Calculated properties

Formula & Symmetry & Case & lab value & Functional & Remark & Result \\
\hline
BaCo$_{2}$H$_{6}$ & No. 191 & - & - & rSCAN & - & electronic density of states near the Fermi level (within about 0.2 eV) 0.285 states/eV per atom; spin polarization near E$_{F}$ -64.15 %; highest spin magnetic moment among all atomic sites 1.203 μ_B \\
SnPt$_{2}$S$_{2}$Se$_{4}$ & No. 156 & ε_[0001] = +0.75%, uniaxial & - & r2SCAN+D3(BJ) & doubtful: the gap is so narrow that the bands may be crossed or inverted & computed bandgap energy 0.0 eV \\
Ir$_{3}$Co$_{4}$ & No. 160 & +2% [1$\bar{1}$00] uniaxial strain, lateral dimensions fixed & - & HSE & - & electronic density of states near the Fermi level (within about 0.2 eV) 0.420 states/eV per atom; spin polarization near E$_{F}$ -17.44 %; highest spin magnetic moment among all atomic sites 2.239 μ_B \\
Ba$_{2}$LaTaO$_{6}$ & No. 12 & ε_[100] = +1%, uniaxial & - & GGA-PBEsol & - & computed bandgap energy 3.6 eV \\
Ta4CoNi & Cmme & - & - & GGA-PBEsol & - & atomic volume 15 Å³/atom \\
Cd$_{2}$ZnWO$_{6}$ & No. 14 & [001]–[010] shear strain: +1.5% & - & PET-MAD-S 1.6 (machine-learned potential) & - & energy relative to the unstrained structure 0.475 meV atom⁻¹; stress in shear 0.902 GPa \\
PuSi$_{2}$ & No. 191 & - & - & HSE & not the ground state; doubtful; without LO-TO splitting & ω$_{max}$(Γ) 255 cm-1 \\
Fe$_{2}$P & No. 140 & - & Fe2P (hexagonal, P-62m): saturation moment per atom 0.98 μB & PBEsol+SOC & - & magnetic moment per atom 0.9 μ_B/atom \\
Mg$_{3}$ZnSeS$_{2}$Te & No. 42 & - & - & GGA-PBEsol & - & computed bandgap energy 1.4 eV \\
PbRh$_{2}$S$_{6}$ & No. 162 & - & - & SevenNet-l3i5 (machine-learned potential) & doubtful: it relaxed to a cell whose proportions differ from the given one's by over 8% & softest optical mode frequency at q = 0 (negative if unstable) -78.06 cm-1 \\
BaNiO₂ & Cmcm & +1.6% equibiaxial strain in (100) & - & GGA-PBEsol & doubtful & harmonic mean of the directional hole effective masses 1.255 m_e \\
Cs$_{2}$BaSn$_{2}$Te$_{4}$ & No. 12 & - & - & MACE-MPA-0+D3(BJ) (machine-learned potential) & - & formation energy -0.9 eV atom⁻¹ \\
K$_{3}$Rb$_{3}$H$_{4}$Cl$_{2}$ & No. 5 & - & - & PET-MAD-S 1.6 (machine-learned potential) & - & softest optical mode frequency at q = 0 (negative if unstable) 50.61 cm-1 \\
Sn$_{2}$Zn$_{5}$S$_{7}$ & No. 160 & - & - & GGA-PBEsol & - & softest optical mode frequency at q = 0 (negative if unstable) -38.45 cm-1 \\
TaNbNiAl & No. 216 & - & - & GGA-PBEsol & - & softest optical mode frequency at q = 0 (negative if unstable) 97.35 cm-1 \\
high tridymite (SiO$_{2}$) & - & [11$\bar{2}$0]–[0001] shear strain: +2.25% & - & HSE & doubtful & harmonic mean of the directional hole effective masses 1.410 m_e \\
Ir$_{3}$Cd$_{7}$ & No. 229 & biaxial ε$_{∥}$ = -1%, (111) plane & - & CHGNet 0.3.0 (machine-learned potential) & - & energy relative to the unstrained structure 0.796 meV atom⁻¹; mean in-plane stress σ$_{∥}$ (positive = tensile) -0.661 GPa \\
Ba$_{2}$MgSeO$_{6}$ & No. 225 & - & - & QSGW & - & reflectance R at λ = 589 nm 9.514 %; real part of the complex refractive index at 589 nm 1.892; optical extinction coefficient at a wavelength of 589 nm 0.000; real part of the complex refractive index at 193 nm 1.979; optical extinction coefficient at a wavelength of 193 nm 0.211 \\
ZrTeHI & No. 160 & - & - & r2SCAN+rVV10+SOC & - & formation energy -1.1 eV atom⁻¹ \\
WMo$_{2}$Se$_{6}$ & No. 187 & (0001) biaxial strain, ε$_{∥}$ = +3%, ε$_{⊥}$ = 0 & - & GFN1-xTB (tight binding) & doubtful: it relaxed to a cell whose proportions differ from the given one's by over 8% & conduction-band effective mass 0.98 m_e \\
MnCu$_{14}$Al & No. 123 & - & - & r²SCAN & - & transverse wave speed c$_{T}$ in a polycrystalline solid 2.595 km/s; Debye temperature Θ$_{D}$ from the average sound velocity 380.3 K \\
Mo$_{3}$Se$_{4}$Te$_{2}$ & No. 156 & at 2 GPa & - & HSE06+D3 & - & computed minimum direct band gap 1.230 eV \\
Zr5Ru4In & P4/mmm & +1.2% uniaxial strain along [100] & - & PET-OMAD-S (machine-learned potential) & - & energy relative to the unstrained structure 1.634 meV atom⁻¹; stress along the uniaxial loading direction (positive for tension) 2.362 GPa \\
VPSe & No. 71 & biaxial ε$_{∥}$ = +2.25%, (001) plane & - & TM & - & magnetic moment per atom 0.2 μ_B/atom \\
Al$_{4}$PAsSb$_{2}$ & No. 8 & ε_[001] = +3%, uniaxial & - & mBJ & - & conduction-band effective mass 0.38 m_e \\
CsKZn$_{2}$Sb$_{2}$ & No. 164 & - & - & GGA-PBEsol & - & conduction-band effective mass 0.05 m_e \\
B2 IrAl & - & at 12 GPa & - & r²SCAN & - & atomic volume 13 Å³/atom \\
Z-phase TaCrN & P4/nmm & - & - & HSE12 & - & electronic density of states near the Fermi level (within about 0.2 eV) 0.227 states/eV per atom \\
V5CuSi2 & P-4m2 & - & - & r²SCAN & - & electronic density of states near the Fermi level (within about 0.2 eV) 0.798 states/eV per atom \\
CaHgPH & P63mc & - & - & MS-B86bl & - & atomic volume 19 Å³/atom \\
AgInP$_{2}$SeS$_{5}$ & No. 1 & - & - & B1WC & - & computed bandgap energy 2.1 eV \\
MgS & No. 186 & starting from the P63mc structure & MgS (Fm-3m): volume 17.61 Å³/atom (diffraction) & GGA-PBEsol & - & atomic volume 23 Å³/atom \\